{"formula": "tetragonal GeO2", "sg": "#141", "xc": "HSE06", "calculated VBM–CBM gap [eV]": 4.4, "measured": "GeO2 (rutile, P42/mnm): band gap 4.68 eV"}
{"formula": "orthorhombic BaAuSn", "sg": "#44", "xc": "MS1", "calculated VBM–CBM gap [eV]": 0.0}
{"formula": "tetragonal Li2SrSiO4", "sg": "#121", "xc": "DD-RSH-CAM", "calculated VBM–CBM gap [eV]": 9.0}
{"formula": "LiSe8", "sg": "C2/m", "xc": "BEEF-vdW", "calculated VBM–CBM gap [eV]": 0.0}
{"formula": "rhombohedral MgGeN2", "sg": "#160", "case": "ε_biax = +1% in the (10-10) plane", "xc": "HSE06", "calculated VBM–CBM gap [eV]": 1.4, "measured": "MgGeN2 (Pna21): band gap 4.28 eV (film, optical transmittance)"}
{"formula": "tetragonal LiZnPSe4", "sg": "#82", "case": "at the lattice parameters of LiZnPS4", "xc": "r2SCAN0", "calculated VBM–CBM gap [eV]": 3.2}
{"formula": "rhombohedral Sc2GeS", "sg": "#166", "case": "at the lattice parameters of Sc2SiS", "xc": "MS-B86bl", "calculated VBM–CBM gap [eV]": 0.0}
{"formula": "tetragonal SnSiO4", "sg": "#113", "xc": "HSE06", "calculated VBM–CBM gap [eV]": 4.1}